r2SCAN gives N6Ti3Zr2 (P-1, no. 2) a computed energy gap of 0.00 eV.
r2SCAN predicts that Hf2N6RbZr3 (P-6m2, no. 187) has a volumetric mass density of 8.37 g cm⁻³, an atomization energy per atom of 6.67 eV/atom and a density of states at the Fermi energy of 0.18 per eV per atom.
r²SCAN+U predicts that CuMg12Ni4O18Sc (P4/nmm, no. 129) has a total magnetic moment per atom of 0.00 μ_B/atom.
r2SCAN predicts that Ge3O12Sn4Ti (P-1, no. 2) has a clamped-ion permittivity ε∞ computed with the r2SCAN functional of 4.40.
HSE06 predicts that BaGa2Te4 (I422, no. 97) has a computed energy gap of 1.13 eV.
r2SCAN predicts that the (001) surface of Mn3Fe (Pmmm) has a γ_surf of 1.74 J m-2.
r2SCAN predicts that K3NaLa4O8 (Pmm2) has a computed energy gap of 4.30 eV.
r2SCAN predicts that the (100) surface of ZrCl2 (P-1) (remark: on (100), next to Zr) has an EFS(H2 dissociation, adjacent fragments, r²SCAN) of -0.17 eV.
HSE06 predicts that F15H12In2N3Zn5 (C2, no. 5) has a computed smallest direct gap of 4.81 eV and a computed E_gap with SO coupling of 4.35 eV.
the study of a defect (r²SCAN, against HSE06's band edges) gives the fluorine interstitial in BeN2Si (P-4m2, no. 115) a defect formation energy E_f (EF at midgap, most favorable chemical potentials) of 6.84 eV and a fluorine interstitial defect formation energy relative to the pure element, with the Fermi level at midgap of 2.52 eV.
r²SCAN+rVV10 predicts that Ga2Se4Zn (C2, no. 5) has a bulk modulus B0 of 47 GPa. Measurements on Ga2Se4Zn (defect stannite, I-42m) find a bulk modulus of 47 GPa (powder, 300 K, high-pressure X-ray diffraction).
HSE06 predicts that Al5Si18C20PN4 (Pm) has a computed energy gap of 2.59 eV.
r2SCAN gives a (20-21)-oriented surface of Al6ScZr7 (P-6m2, no. 187) a γ_surf of 1.90 J m-2.
r2SCAN predicts that CuGa2LiO4 (Pc, no. 7) has an atomic volume of 11.3 A^3/atom.
r²SCAN+rVV10 gives a (100)-oriented surface of KLiMgTe2 (I-4m2, no. 119) (against: InP) a semi-local DFT ionization potential (IP) of 5.06 eV and an electron affinity (semilocal DFT) of 2.25 eV.
HSE06 gives (H3O)8CuSn4Cl23·32H2O (P1, no. 1) a computed E_gap with SO coupling of 2.81 eV.